Q: What does DFT-PBEsol give for NbTaTiC<sub>3</sub> (110) [#107] (4.4 Å thick film)?
A: The avg. NN distance r<sub>NN</sub> is 2.131 Å, the extent of the slab's atomic coordinates along the surface normal is 2.265 Å and the shortest nearest-neighbor distance is 2.122 Å.

Task: estimate the PBE+D3(BJ) result for Ga<sub>2</sub>AlIn<sub>9</sub>Se<sub>12</sub> [#157].
Answer: electron effective mass 0.09 m₀

Q: What does HSE06@PBE give for a sheet of InGaSSe [P3m1] (4 layers) (remark: doubtful)?
A: The electron affinity is 3.91 eV.

Task: estimate the DFT-PBE result for Si<sub>2</sub>CGe [#115] ((001) biaxial strain ε<sub>∥</sub> = -1%, ordered-cell indexing).
Answer: DOS near E<sub>F</sub> (about ±0.4 eV) 0.192 states/eV per atom

Task: estimate the DFT-PBE result for zinc-blende gallium phosphide (110) (7.8 Å thick film).
Answer: electron affinity 4.08 eV
In the lab, it shows an electron affinity of 3.74 eV ((110) face, photoemission ionisation energy less the band gap).

Q: What does DFT-PBE give for ZB gallium arsenide (110) (8.2 Å thick film)?
A: The surface energy γ is 0.55 J/m^2.
Experiment gives it a surface energy of 0.86 J/m² (zinc-blende, (110) face).

Q: What does DFT-PBE give for AlScLa<sub>2</sub>O<sub>6</sub> [#148]?
A: The theoretical bandgap energy is 4.38 eV.

Q: What does DFT (LDA) give for ordered GeSe<sub>1.5</sub>S<sub>0.5</sub> [#1]?
A: The theoretical bandgap energy is 1.39 eV.

Task: estimate the PBE0@PBE result for the (110) surface of rock-salt NaCl [Fm-3m] (6.0 Å film).
Answer: theoretical min. direct gap 6.058 eV
As measured, bulk NaCl (rock salt (B1), Fm-3m) has a band gap of 8.44 eV.

Q: What does DFT-r2SCAN give for a neutral In vacancy (V<sub>In</sub>) (site 2 of 2) in Al<sub>5</sub>In<sub>2</sub>AsSb<sub>6</sub> [#1] (28-atom supercell)?
A: The theoretical largest gap near E<sub>F</sub> is 0.704 eV and the theoretical energy gap between occupied and unoccupied states is 0.000 eV.

Task: estimate the DFT-PBE result for delafossite CoPdO<sub>2</sub> (11-20) [#166] (5.7 Å thick film).
Answer: avg. NN distance r<sub>NN</sub> 1.890 Å, extent of the slab's atomic coordinates along the surface normal 4.257 Å and shortest nearest-neighbor distance 1.843 Å

Q: What does LAK give for Hf<sub>2</sub>MgO<sub>5</sub> [#63]?
A: The theoretical bandgap energy is 5.49 eV.

Task: estimate the DFT-PBEsol result for GeSiC [#44].
Answer: length of lattice vector a 3.373 Å, unit-cell parameter b 3.427 Å, unit-cell edge length c 14.76 Å, density ρ 4.387 g/cm^3, avg. NN distance r<sub>NN</sub> 2.044 Å and shortest nearest-neighbor distance 1.966 Å

Task: estimate the DFT-PBEsol result for ordered CdSe<sub>0.75</sub>S<sub>0.25</sub> [#215].
Answer: E<sub>form</sub> -0.57 eV/atom

Task: estimate the PBEsol+D3(BJ) result for a neutral As interstitial in Ga4Al2As5Sb [P3m1] (36-atom cell, from the pure elements) (remark: doubtful: it includes the strain energy of another functional's geometry).
Answer: ΔE<sub>f</sub> 1.47 eV

Q: What does DFT-PBEsol give for Rb<sub>3</sub>Cs<sub>3</sub>Cl<sub>3</sub>I<sub>2</sub>Br [#35]?
A: The K<sub>0</sub> is 16 GPa.